Computed values

Task: estimate the r2SCAN result for a (110)-oriented L10-ordered GaMn surface (3.8 Å film).
Answer: total magnetic moment per atom 1.92 μ_B/atom

Q: What does revPBE give for the cesium manganese fluoride Cs<sub>2</sub>MnF<sub>6</sub> (Fm-3m, #225)?
A: The total magnetic moment per atom is 0.33 μ_B/atom.

Q: What does PBE give for MnNiAl<sub>2</sub> intermetallic (P4/mmm, #123)?
A: The total magnetic moment per atom is 0.50 μ_B/atom.
Experimentally, Ni0.5Mn0.5Al (alloy, Pm-3m) has a saturation moment per atom of 0.385 μB (4 K, vibrating sample magnetometry).

Q: What does PBEsol give for a slab model of the (110) surface of PdNi<sub>3</sub> intermetallic (about 8 Å thick ({111} on the underlying cubic axes), with Pt for the outermost Pd)?
A: The total magnetic moment per atom is 0.62 μ_B/atom.

Task: estimate the LDA result for the (110) surface plane of CoFe intermetallic (Pm-3m, #221) (6.0 Å film).
Answer: total magnetic moment per atom 2.20 μ_B/atom

Task: estimate the r2SCAN result for the (110) surface plane of CoNiCu intermetallic (I4mm, #107) (5.3 Å film).
Answer: total magnetic moment per atom 0.89 μ_B/atom

Q: What does PBE give for a (111) film of Fe3Pt (about 9 Å thick, with Ni for the outermost Fe)?
A: The total magnetic moment per atom is 1.46 μ_B/atom.

Q: What does PBE give for FeCoPd intermetallic (I4mm, #107)?
A: The total magnetic moment per atom is 1.63 μ_B/atom.

Task: estimate the PBEsol result for a (111) film of MnPt3 (about 9 Å thick, with Nb for the outermost Mn).
Answer: total magnetic moment per atom 0.56 μ_B/atom

Task: estimate the LDA result for the cobalt carbide Co<sub>4</sub>C (Pm-3m, #221).
Answer: total magnetic moment per atom 0.86 μ_B/atom

Task: estimate the HSE06 result for an isolated sheet of hafnium vanadium selenide HfVSe<sub>4</sub> (C2/m, #12) (1 layer).
Answer: total magnetic moment per atom 0.21 μ_B/atom

Task: estimate the PBEsol result for the (11-20) surface plane of RhCo intermetallic (P-6m2, #187) (7.9 Å film).
Answer: total magnetic moment per atom 1.34 μ_B/atom

Q: What does PBE give for FeGeNi4O8 (F-43m) (remark: not the ground state; doubtful)?
A: The total magnetic moment per atom is 0.86 μ_B/atom.

Q: What does r2SCAN give for B1 GdN?
A: The total magnetic moment per atom is 3.50 μ_B/atom.
When GdN (Fm-3m) is measured, the saturation moment per atom is 3.5 μB.

Q: What does PBE give for the (0001) surface of Ru3Ga (P63/mmc) (4.4 Å film)?
A: The total magnetic moment per atom is 0.00 μ_B/atom.

Task: estimate the PBE result for the (001) surface plane of sodium thulium oxide NaTmO<sub>2</sub> (I4<sub>1</sub>/amd, #141) (10.3 Å film).
Answer: total magnetic moment per atom 0.50 μ_B/atom

Q: What does revPBE give for the barium zirconium ruthenium oxide Ba<sub>2</sub>ZrRuO<sub>6</sub> (Fm-3m, #225)?
A: The total magnetic moment per atom is 0.20 μ_B/atom.

Task: estimate the r2SCAN result for the (100) surface plane of yttrium manganese arsenide YMnAs<sub>2</sub> (P4/nmm, #129) (3.9 Å film).
Answer: total magnetic moment per atom 0.91 μ_B/atom

Task: estimate the r2SCAN result for the (0001) surface plane of ReFe<sub>3</sub> intermetallic (P6<sub>3</sub>/mmc, #194) (8.1 Å film) (remark: doubtful).
Answer: total magnetic moment per atom 1.05 μ_B/atom

Q: What does PBE give for the (0001) surface plane of manganese germanide Mn<sub>3</sub>Ge (P6<sub>3</sub>/mmc, #194) (4.2 Å film)?
A: The total magnetic moment per atom is 1.76 μ_B/atom.

Q: What does r2SCAN give for the (100) surface plane of gadolinium copper arsenide GdCuAs<sub>2</sub> (P4/nmm, #129) (7.9 Å film)?
A: The total magnetic moment per atom is 1.76 μ_B/atom.

Q: What does r2SCAN+rVV10 give for a (110)-oriented Heusler SnCo<sub>2</sub>Zr surface (Fm-3m, #225) (6.6 Å film)?
A: The total magnetic moment per atom is 0.36 μ_B/atom.

Q: What does PBE+D3(BJ) give for an isolated sheet of SnVS<sub>3</sub>Se (P2<sub>1</sub>/m, #11) (2 layers)?
A: The total magnetic moment per atom is 0.14 μ_B/atom.

Q: What does PBE give for the manganese silver iridium nitride Mn<sub>9</sub>Ag<sub>2</sub>IrN<sub>3</sub> (P-3m1, #164)?
A: The total magnetic moment per atom is 1.98 μ_B/atom.

Task: estimate the WC result for hexagonal Gd<sub>2</sub>O<sub>3</sub>.
Answer: total magnetic moment per atom 2.80 μ_B/atom

Q: What does PBEsol give for the (010) surface of CoNiB (Ima2) (4.9 Å film)?
A: The total magnetic moment per atom is 0.23 μ_B/atom.

Q: What does PBE+D3(BJ) give for an isolated sheet of manganese iron oxide Mn<sub>2</sub>FeO<sub>6</sub> (Cmce, #64) (2 layers) (remark: not the ground state)?
A: The total magnetic moment per atom is 0.89 μ_B/atom.

Q: What does PBEsol give for a (110)-oriented CsCl-type PdMn surface (13.0 Å film) (remark: not the ground state)?
A: The total magnetic moment per atom is 2.23 μ_B/atom.

Q: What does vdW-DF-cx give for the (001) surface of CoPtNi (P2/m) (6.4 Å film)?
A: The total magnetic moment per atom is 1.03 μ_B/atom.

Task: estimate the LDA result for the (110) surface plane of chromium sulfide CrS<sub>2</sub> (I-42d, #122) (9.0 Å film).
Answer: total magnetic moment per atom 0.66 μ_B/atom

Q: What does AM05 give for the (110) surface plane of Fe<sub>2</sub>CoNi intermetallic (P4/mmm, #123) (8.2 Å film)?
A: The total magnetic moment per atom is 2.00 μ_B/atom.

Task: estimate the r2SCAN result for the nickel zinc oxide Ni<sub>2</sub>ZnO<sub>4</sub> (I4<sub>1</sub>/a, #88).
Answer: total magnetic moment per atom 0.29 μ_B/atom